DFT results

## ordered Al1.5Ga0.5NAs in Cmm2, no. 35
DFT-LDA results
average DOS within approximately ±0.4 eV of the Fermi level: 0.169 states/eV per atom

## Al2AsInP2 in I-4m2, no. 119, ε_[110] = -2.4%, uniaxial
HSE06 hybrid DFT results
calculated minimum direct energy gap: 2.455 eV

## TiNb2 intermetallic in Cmcm, no. 63
HISS results
volume per atom: 17.6 Å³ per atom

## Pb3PtSeTe3 in R3m, no. 160
AM05 results
remark: doubtful: it includes the strain energy of another functional's geometry
enthalpy of formation: -0.29 eV per atom

## ordered Cd0.75Hg0.25S0.5Se0.5 in Pmm2, no. 25
mBEEF results
volume per atom: 27.6 Å³ per atom

## gold indium tin antimonide (Au2In2SnSb) in R3m, no. 160
SevenNet-l3i5 (machine-learned potential) results
lowest Γ-point phonon frequency excluding acoustic modes (imaginary reported as negative): 23.02 cm^-1

## SrMgLa2 in Fm-3m
BLYP results
stiffness matrix element C44: 21.40 GPa
Poisson's ratio (Voigt–Reuss–Hill average): 0.304

## iron monoaluminide in Pm-3m, no. 221
HISS results
calculated bandgap: 0.00 eV
measured: band gap = 0 eV (metallic, no gap)

## LiScSTe in P3m1
r2SCAN meta-GGA results
ω_max(Γ) of the simulation cell: 394.6 cm^-1

## magnesium tin selenide (MgSnSe3) in R-3, no. 148
r2SCAN meta-GGA results
remark: without LO-TO splitting
maximum zone-center phonon frequency (no LO-TO splitting): 245 cm^-1

## Br2Cs2I2Pt in Pmm2, no. 25
DFT-LDA results
m_e*: 0.75 m0

## Al4P3As in Pmm2
sX-LDA results
remark: doubtful
orientationally averaged effective hole mass (harmonic average): 0.352 m0

## Ag2MgSe4Si in I-4, no. 82
EV93 results
orientationally averaged electronic relative permittivity ε_r,∞: 6.120
mean long-wavelength refractive index: 2.474

## LuH2I in R-3m
optB88-vdW results
remark: without LO-TO splitting
maximum zone-center phonon frequency (no LO-TO splitting): 1204 cm^-1

## ordered Mg0.2Hg0.8S0.2Te0.8 in Imm2, no. 44, ε_[001] = -1%, uniaxial
r2SCAN meta-GGA results
strain energy: 0.209 meV/atom
σ_uniaxial (tensile > 0): -0.202 GPa

## ordered In0.75Ga0.25P0.75As0.25 in Pm, no. 6, -2.25% biaxial strain in (001), no Poisson relaxation
HSE06 hybrid DFT results
mean nearest-neighbor separation: 2.442 Å
min. In–1NN distance: 2.504 Å
longest In–X distance (X = first-shell neighbor): 2.604 Å